{"formula": "AsBiHf4Pb4Sr4", "sg": "P1", "xc": "DFT (PBE)", "formation energy [eV per atom]": -0.3}
{"formula": "S6TiZr", "case": "isolated sheet", "xc": "DFT (PBEsol)", "remark": "doubtful", "electron affinity [eV]": 5.2}
{"formula": "AlAs3GaIn", "sg": "P3m1", "case": "(11-20) facet, 4.2 Å film", "xc": "HSE06 hybrid DFT", "calculated band gap [eV]": 2.4}
{"formula": "BiGe2SbTe5", "sg": "Cm", "case": "(010) facet, 12.1 Å film", "xc": "DFT (PBE)", "remark": "doubtful", "calculated band gap [eV]": 0.5}
{"formula": "As11GeTe18", "sg": "Cm", "xc": "DFT-LDA", "calculated widest gap near the Fermi level [eV]": 0.236, "calculated gap between filled and empty levels [eV]": 0.000}
{"formula": "AsGa4PSb2", "sg": "P-42m", "xc": "DFT (PBEsol)", "shear modulus (Hill average) [GPa]": 37.04, "Young's modulus (Hill average) [GPa]": 92.57, "highest zone-centre vibration of the computed cell [cm⁻¹]": 315.0, "energy of mixing from Ga4As3P and Ga4Sb3P in the P-43m structure [meV/atom]": 18.39, "Poisson's ratio (Hill average)": 0.249, "Vickers hardness (empirical estimate) [GPa]": 5.593}
{"formula": "Cd3Ag2Hg10Te15", "sg": "P1", "case": "close pair", "xc": "DFT-LDA", "calculated gap between filled and empty levels [eV]": 0.000}
{"formula": "C2SiTi", "sg": "P3m1", "case": "point defect In_Si (site 3 of 3), 11.1% In", "xc": "r2SCAN meta-GGA", "calculated widest gap near the Fermi level [eV]": 0.685, "calculated gap between filled and empty levels [eV]": 0.000}
{"formula": "Mo3S8W", "sg": "Pmm2", "case": "point defect Br_S (site 4 of 4), 1 in 16", "xc": "r2SCAN+D3(BJ)", "substitution energy [eV]": 1.6}
{"formula": "Cu3Ni", "sg": "Pm-3m", "case": "(111) facet, 8.2 Å film", "xc": "r2SCAN+rVV10", "density of states within about 0.2 eV of the Fermi level [states/eV per atom]": 0.464}
{"formula": "rutile vanadium dioxide", "sg": "P4_2/mnm", "case": "(100) facet, 4.6 Å film", "measured": "VO2 (P21/c): work function 4.81 eV", "xc": "DFT (PBE)", "work function [eV]": 5.5}
{"formula": "tellurium dioxide (TeO2)", "sg": "P4_32_12", "case": "point defect V_Te[0], 24-atom cell, Te-rich", "xc": "PET-OMAD-S (machine-learned potential)", "formation energy [eV]": 5.2}
{"formula": "SiGeO4", "sg": "Cmmm", "case": "under -2.25% of biaxial strain in the (001) plane ({001} on the underlying tetragonal axes)", "xc": "PBE0", "calculated widest gap near the Fermi level [eV]": 6.245, "calculated gap between filled and empty levels [eV]": 6.245}
{"formula": "GaAlSb2", "sg": "Cm", "xc": "DFT (PBEsol)", "volume [Å³ per atom]": 23}
{"formula": "TaW", "sg": "Cmmm", "case": "(010) facet, 13.9 Å film", "xc": "DFT-LDA", "work function [eV]": 5.0}
{"formula": "AuNi", "sg": "R-3m", "case": "point defect Au_Ni[0], 32-atom cell", "xc": "DFT (PBE)", "remark": "doubtful", "density of states within about 0.4 eV of the Fermi level [states/eV per atom]": 1.076, "spin polarisation near the Fermi level [%]": -46.88, "net spin moment of the cell [μB]": 5.57}
{"formula": "GaPSe4", "sg": "I-4", "case": "(100) facet, 6.0 Å film", "xc": "revPBE", "electron affinity [eV]": 3.8}
{"formula": "Mg3MnO4", "sg": "C2/m", "case": "neutral O vacancy (next to 5 Mg and 1 Mn), 32-atom cell", "xc": "r2SCAN+rVV10", "net spin moment of the cell [μB]": 0.000, "largest spin moment on one atom [μB]": 4.158}
{"formula": "Ba3CaO9Ru2", "sg": "P6_3/mmc", "measured": "a = 5.9, c = 14.57 Å (diffraction)", "xc": "r2SCAN meta-GGA", "lattice constant a [Å]": 5.917, "lattice constant c [Å]": 14.34}
{"formula": "magnesium acetylide (MgC2)", "sg": "I4/mmm", "case": "point defect B_C, 1 in 16", "xc": "PET-OMat-S (machine-learned potential)", "substitution energy [eV]": 1.5}
{"formula": "Cd3SSeTe", "sg": "P3m1", "xc": "DFT (PBE)", "lattice constant a [Å]": 4.419, "lattice constant c [Å]": 10.87}
{"formula": "GeNiSiTi", "sg": "Pmn2_1", "case": "(100) facet, 7.7 Å film", "xc": "r2SCAN meta-GGA", "work function [eV]": 4.3}
{"formula": "Co3Ir", "sg": "Cmc2_1", "case": "(110) facet, 4.4 Å film", "xc": "PW91", "density of states within about 0.2 eV of the Fermi level [states/eV per atom]": 1.315, "spin polarisation near the Fermi level [%]": -62.42, "largest spin moment on one atom [μB]": 1.923}
{"formula": "Fe5Ni", "sg": "Cmmm", "xc": "SevenNet-0 (machine-learned potential)", "shear modulus (Hill average) [GPa]": 51.24, "Young's modulus (Hill average) [GPa]": 127.3}